crystal; space group; case; method; remark; result; measured
NpAlGa; P6/mmm, no. 191; +3.6% biaxial strain parallel to (0001); HISS; doubtful: the cells may be in different spin or electronic states, so their differences needn't come from the stated change; net moment 1.43 μB/atom; -
Mn4NiC2As; P-6m2; -; r2SCAN meta-GGA; -; volume 11.1 Å³/atom; -
Sr2IrRhZn4; Amm2, no. 38; +2.25% shear deformation between [001] and [100]; PET-MAD-S 1.6 (machine-learned potential); -; "energy relative to the unstrained cell 0.691 meV/atom; shear stress 0.463 GPa"; -
TaFeCo4; F-43m, no. 216; -; PET-OMat-S (machine-learned potential); -; "shear modulus (Hill average) 71.83 GPa; Young's modulus (Hill average) 190.7 GPa; elastic constant C11 263.2 GPa; elastic constant C12 144.3 GPa; elastic constant C44 81.55 GPa; Poisson's ratio (Hill average) 0.327"; -
Mo5Ge3; I4/mcm; -0.75% uniaxial strain along [001]; PET-OMAD-S (machine-learned potential); -; volume 14.7 Å³/atom; -
Mn3FeNi4; P4/mmm, no. 123; -; PET-OMat-S (machine-learned potential); -; energy of formation -0.03 eV/atom; -
MoP; P6_3/mmc, no. 194; -1% biaxial strain parallel to (0001); TPSS; -; calculated band gap 0.00 eV; unstrained MoP (P-6m2): band gap 0 eV (a metal, no gap)
RbHgNO3Cl2; P63/mmc; -; optB88-vdW; -; mean electron mass 1.44 m_e; -
C4H9Cl2F3O3PSeSb; P2_1/c, no. 14; -; r²SCAN+D3(BJ)-ATM; without LO-TO splitting; top optical phonon 3167 cm-1; -
Pb2FeTaO6; P4/mmm; -3.6% biaxial strain in the (110) plane, other dimensions held; DFT (PBEsol); "not the ground state; doubtful"; "reflectance at 589 nm 20.98 %; refractive index at 589 nm 2.472; extinction coefficient at 589 nm 0.677; refractive index at 193 nm 2.158; extinction coefficient at 193 nm 1.869"; -
VPt2Al4; R-3m, no. 166; -; r2SCAN meta-GGA; not the ground state; "density 8.426 g/cm³; mean distance to the nearest neighbour 2.551 Å; lattice constant a 4.270 Å; lattice constant c 20.55 Å; mean distance from the V site to its 14 nearest neighbours 2.803 Å"; -
ordered TaCoSi0.5Ge0.5; Pm, no. 6; -; MACE-MPA-0 (machine-learned potential); -; "shear modulus (Hill average) 44.93 GPa; Young's modulus (Hill average) 121.0 GPa; Poisson's ratio (Hill average) 0.346; longitudinal speed of sound in a polycrystal 4.152 km/s; transverse speed of sound in a polycrystal 2.015 km/s; elastic Debye temperature 276.3 K"; -
Sr2ZrRuO6; I4/m; -; r2SCAN meta-GGA; -; "lattice constant a 5.659 Å; lattice constant c 8.116 Å; density 5.923 g/cm³; mean distance to the nearest neighbour 2.121 Å"; -
C20H16Br4FeS8Se8; P-1, no. 2; -; optB88-vdW; -; "density of states within about 0.4 eV of the Fermi level 0.124 states/eV per atom; spin polarisation near the Fermi level -43.13 %; largest spin moment on one atom 3.568 μB"; -
C8H6Se2; P2_1/c, no. 14; external pressure of 6 GPa; HSE06+D3(BJ); -; calculated band gap 2.73 eV; -
C2H8ClN; C2/m, no. 12; -; r²SCAN+D3(BJ); -; mean electron mass 1.04 m_e; -